Simulation summary

compound  space group  case  functional  remark  V/N [Å³/atom]  expt.
monoclinic Ag6AsPS8  Pm  [100] axis strained uniaxially by -0.8%  DFT-PBEsol  -  21.1  -
tetragonal CsIn4Cl5  I4/m  -  vdW-DF3-opt2  -  33.8  -
tetragonal YGaN2  I-42d  -  DFT-r2SCAN  -  13.3  -
Ti3HfCN3  I4mm  -  DFT-r2SCAN  -  10.3  -
BaRhO2  Cmcm  -  DFT-PBEsol  -  16.4  -
hexagonal GaAl2N3  P63mc  -  DFT-PBEsol  -  10.8  -
tetragonal V2Pd  P4/nmm  external pressure of 4 GPa  DFT (LDA)  -  12.9  -
tetragonal Pt3Zn  I4/mmm  -  DFT (LDA)  -  14.4  Pt3Zn (Pm-3m): volume = 14.75 Å³/atom (diffraction)
L12 titanium trialuminide  Pm-3m  -  DFT-PBEsol  -  15.4  -
orthorhombic cadmium metaborate (CdB2O4)  Cccm  [100] axis strained uniaxially by -1.6%  DFT-PBEsol  -  9.3  -
tetragonal VHfCN  P4/nmm  -  DFT-PBEsol  -  10.4  -
tetragonal MgZnO2  P-4m2  external pressure of 4.5 GPa  rigid-ion Morse (force field)  -  11.5  -
orthorhombic ScInO2ClBr  Pmm2  -  HSE06+D3(BJ)  -  19.3  -
orthorhombic Ca2PdCuN2  Pmmm  -  DFT-PBEsol  doubtful: it relaxed to a cell whose proportions differ from the given one's by over 8%  15.5  -
orthorhombic Cd4PbS3Se2  Imm2  -  DFT (LDA)  -  27.4  -
orthorhombic potassium cyanide (KCN)  Pmmn  -  vdW-DF3-opt1  -  21.3  -
hexagonal BaZnGe  P63/mmc  (0001) plane strained biaxially by +1.6%  DFT-HSE06  -  28.6  unstrained BaZnGe (P63/mmc): volume = 27.68 Å³/atom (diffraction)
SnGeS4  Cmmm  -  DFT (LDA)  -  20.9  -
rhombohedral Mg3Zn2S3Se2  R3m  -  SevenNet-0 (machine-learned potential)  -  23.3  -
CrB-type vanadium monoboride  Cmcm  (100) plane strained biaxially by +1.2%  r2SCAN+D3(BJ)  -  9.0  unstrained VB (Cmcm): volume = 9.43 Å³/atom (diffraction)
orthorhombic ScIrGa2  Cmcm  [010] axis strained uniaxially by -3%  DFT-PBEsol  -  16.3  -
cubic LiNiAl2  Fm-3m  -  r2SCAN+rVV10  -  12.4  -
trigonal AlSiS3  P-31m  -  r2SCAN+D3(BJ)  -  19.4  -
RbNa2OCl  P4/mbm  -  DFT-PBEsol  -  22.7  -
Y3Zn2Al  C2/m  -  SevenNet-0 (machine-learned potential)  -  23.3  -
trigonal SrCa2F6  P-31m  -  PET-MAD-S 1.6+D3(BJ) (machine-learned potential)  -  16.7  -
trigonal TaGeAs  P3212  -  DFT-r2SCAN  -  16.4  -
Sn3BiSbSe6  P312  -  HSEsol+SOC  -  28.2  -
cubic Nb2Ru6B  Fm-3m  -  HSE12  -  13.4  -
orthorhombic CaLaIn4  Imm2  [100] axis strained uniaxially by -2%  DFT-PBEsol  -  26.7  -
tetragonal CoPtNi2GeSi  P4mm  -  HSEsol  -  11.9  -
hcp Cd  P63/mmc  -2.25% uniaxial strain along [11-20]  rSCAN  -  22.5  unstrained Cd (P63/mmc): volume = 21.59 Å³/atom (diffraction)